Computed values

When PbSnTeO₆ [P3̄1c, #163] is calculated with r²SCAN, the cell volume per atom is 14.8 Å3/atom.
We ran r2SCAN+rVV10 on Y₄Te₂SeS₄ [C2/m, #12] and found that its elastic shear modulus is 31 GPa and its Young's modulus is 79 GPa.
When a (001)-oriented Ca₃Ag₄Al₇ surface [C2/m, #12] is calculated with r²SCAN, the surface formation energy is 0.98 J m-2.
We ran Boltzmann equation in r2SCAN on spinel cobalt(II) chromite [Fd3̄m, #227] (remark: without scattering by spins) and found that its max/min LTC anisotropy at 300 K (DFT-r2SCAN + BTE) is 1.00, its 300 K lattice thermal conductivity (LTC) in the lowest-κ direction from r2SCAN Boltzmann transport calculations is 49.91 W/(m·K) and its r2SCAN direction-averaged lattice thermal conductivity κ_L at 300 K is 49.91 W/(m·K).
We ran Meep, on r2SCAN+U with the gap of HSE06 on SrCu₂O₃ [Cmmm, #65] and found that its wire grid polarizer contrast ratio at 193 nm is 12.5 dB and its transmission of the wire grid at 193 nm is 42 %.
When beta-MoB2 [R-3m] is calculated with r²SCAN, the bandwidth of hyperbolic dispersion is 0.00 eV, the metric chroma (C*) is 4, the perceptual lightness L* is 74, the a* is 0.00, the b* color value (+ yellow, − blue) is 4.1 and the minimum ħω_p over polarizations is 5.58 eV.
When BiInS3 [P21/m] is calculated with r2SCAN+rVV10, the density is 5.62 g cm⁻³, the energy above the lowest-energy combination of other phases is 29 meV per atom and the cohesive energy of the solid is 3.46 eV per atom.
We ran r2SCAN+rVV10 on a (111̄)-oriented Ti₅NbC₃ surface [C2/m, #12] and found that its surface formation energy is 3.09 J m-2.
We ran r2SCAN+rVV10 on NbRuSb half-Heusler and found that its compression modulus is 187 GPa.
We ran HSE on Ga4GeSb2Se [I-42m] and found that its computed energy gap is 0.66 eV.
We ran r²SCAN on Ga₂CrTe₄ [P3̄m1, #164] and found that its density is 5.47 g cm⁻³, its energy above the lowest-energy combination of other phases is 46 meV per atom, its cohesive energy of the solid is 3.00 eV per atom and its density of states at the Fermi level is 0.36 per eV per atom.
We ran Meep, on r2SCAN on C14 Laves phase HfCr₂ (gap: HSE06, wavelength: 365, period: 100, width: 30, height: 150) and found that its wire grid polarizer contrast ratio at 365 nm is 35.3 dB and its transmission of the wire grid at 365 nm is 68 %.
We ran r²SCAN on ZnGaON [Pmc2₁, #26] and found that its a-axis lattice thermal conductivity at 300 K (r2SCAN, phonon BTE) is 43.30 W/(m·K), its b-axis lattice thermal conductivity at 300 K from the Boltzmann transport equation with r2SCAN is 32.46 W/(m·K), its lattice contribution to the c-axis thermal conductivity at 300 K from Boltzmann transport theory at the r2SCAN level is 39.35 W/(m·K), its phonon mean-free-path at a normalised accumulated thermal conductivity of 0.5 at 300 K (Peierls–Boltzmann equation, r²SCAN) is 212.8 nm, its isotope-pure κ_ph at T = 300 K, averaged over directions (BTE, r2SCAN) is 40.10 W/(m·K) and its r2SCAN BTE 4ph share of heat-carrying phonon scattering at T = 300 K is 6.7 %.
We ran r²SCAN on ScPtGa [Pnma, #62] and found that its elastic shear modulus is 39 GPa and its Young's modulus is 106 GPa.
When YMg2O3 [Immm] is calculated with r²SCAN, the magnetic moment per atom is 0.00 Bohr magnetons per atom.
When SiAsS [P1̄, #2] is calculated with HSE06 with spin-orbit coupling, the computed energy gap is 1.94 eV.
Experimentally, SrY2O4 (Pnma) has a volume of 14.58 Å³/atom (diffraction). When strontium yttrate [Cmcm, #63] is calculated with r²SCAN, the cell volume per atom is 14.9 Å3/atom.
We ran HSE on Cs2PdC2 [P-3m1] and found that its computed direct band gap is 2.61 eV.
We ran r²SCAN on Nd₂Cu₂Cd [Cmmm, #65] (remark: 4f moments left out) and found that its magnetic moment per atom is 0.00 Bohr magnetons per atom.
We ran HSE on Mg₃Hg₂Se₅ [I4̄m2, #119] and found that its computed energy gap is 1.45 eV.
When GaPSe2S2 [C2] is calculated with HSEsol, the formation energy from the elements is -0.43 eV per atom.
We ran r2SCAN+U on zircon-type TmCrO₄ and found that its density is 6.24 g cm⁻³ and its energy above the lowest-energy combination of other phases is -9 meV per atom.
We ran r2SCAN+U on Na₂FeF₅ [C2/c, #15] and found that its compression modulus is 50 GPa.
When Pd₃Ag₄ [Immm, #71] is calculated with r2SCAN, with independent particles, the Im(ñ) of the film at 365 nm is 2.45 and the real part of the film's complex refractive index at 365 nm is 1.77.